Calculated properties

[PBE] LiTaO3 in R3, R3 order with 61% unlike pairs: cell volume per atom = 12 Å³/atom [experimental value: LiTaO3 (R3c): volume 10.56 Å³/atom (diffraction)]
[AM05] half-Heusler TiPtGe in F-43m: cell volume per atom = 17 Å³/atom
[GFN1-xTB (tight binding)] InAlPAs in R3m: cell volume per atom = 24 Å³/atom
[BLYP] ordered Hf0.5Zr0.5N in P4/mmm, uniaxial strain ∥ [110]: -1.5%: cell volume per atom = 12 Å³/atom
[rSCAN] HfOs in Pm-3m: cell volume per atom = 17 Å³/atom [experimental value: volume 16.99 Å³/atom (diffraction)]
[PBE] indium gallium aluminum nitride InGa3Al2N6 in Cm, (001) in-plane biaxial strain of -1.5%: cell volume per atom = 12 Å³/atom
[GFN1-xTB (tight binding)] CuAu-ordered Ga2PAs in P-4m2: cell volume per atom = 23 Å³/atom
[MACE-MPA-0 (machine-learned potential)] L12 Fe3Pd in Pm-3m, P = 3 GPa, initial structure Pm-3m: cell volume per atom = 13 Å³/atom [experimental value: Fe3Pd (Pm-3m) at ambient pressure: volume 13.91 Å³/atom (diffraction)]
[PBE] Ga2AlPAs2 in P3m1: cell volume per atom = 23 Å³/atom
[PBE] tin hafnium oxide SnHfO4 in Cmmm: cell volume per atom = 13 Å³/atom
[PBEsol] Pt2Ni2GeSi in Cm: cell volume per atom = 14 Å³/atom
[PBE] cadmium magnesium tin oxide CdMgSn2O6 in R3, (11-20) in-plane biaxial strain of +2.4%: cell volume per atom = 13 Å³/atom
[PBEsol] La2Ru3Fe3Si4 in P2/m, -1.5% uniaxial strain along [010]: cell volume per atom = 15 Å³/atom
[PBE] magnesium copper oxide MgCuO2 in Pmn2_1: cell volume per atom = 12 Å³/atom
[rigid-ion Morse (force field)] ordered Mg0.375Zn0.625O in Pm, ordered, space group Pm, 42% unlike pairs: cell volume per atom = 12 Å³/atom
[r2SCAN] PtNiSi2 in P4mm, +2% uniaxial strain along [100]: cell volume per atom = 13 Å³/atom
[PBEsol] NbC in P63/mmc: cell volume per atom = 13 Å³/atom [experimental value: NbC (Fm-3m): volume 11.16 Å³/atom (diffraction)]
[r2SCAN] Au3CuSn4 in C2/m, -1% biaxial strain in the (001) plane: cell volume per atom = 22 Å³/atom
[PBE] indium arsenide, pressurized to 4 GPa: cell volume per atom = 27 Å³/atom [experimental value: InAs (F-43m) at ambient pressure: volume 27.79 Å³/atom (diffraction)]
[PBEsol] Sn4C3Ge in P-4m2: cell volume per atom = 19 Å³/atom
[LDA] ZrHfO4 in P-4m2: cell volume per atom = 11 Å³/atom
[PET-OMAD-S (machine-learned potential)] TiSiC2 in P3m1, P3m1 order with 25% unlike pairs: cell volume per atom = 12 Å³/atom
[PBE] Hf3TiN4 in C2/m: cell volume per atom = 11 Å³/atom
[Stillinger-Weber (force field)] Cd2Zn8S8TeSe in Pm, +0.75% uniaxial strain along [100]: cell volume per atom = 22 Å³/atom
[PBE] Ba2BiTaO6 in P4/mmm: cell volume per atom = 16 Å³/atom
[PBEsol] K2CdSe2O6 in R-3m, (0001) in-plane biaxial strain of -0.5%: cell volume per atom = 16 Å³/atom [experimental value: unstrained K2CdSe2O6 (R-3m): volume 16.14 Å³/atom (298 K, diffraction)]
[PBEsol] tantalum germanide TaGe in Fm-3m: cell volume per atom = 18 Å³/atom
[LDA] lead tin oxide PbSnO2 in P4mm: cell volume per atom = 18 Å³/atom
[PBE+D3(BJ)] ordered MoS1.5Se0.5 in Cm: cell volume per atom = 18 Å³/atom
[PBE] CoF2 in P42/mnm, -2.4% biaxial strain in the (001) plane: cell volume per atom = 12 Å³/atom [experimental value: unstrained CoF2 (P42/mnm): volume 11.68 Å³/atom (293 K, diffraction)]
[r2SCAN] ordered Hf0.5Zr0.5C in P4/mmm: cell volume per atom = 13 Å³/atom
[LDA] intermetallic Pd2NiCd in Pmm2, magnetic ordering: ferromagnetic: cell volume per atom = 14 Å³/atom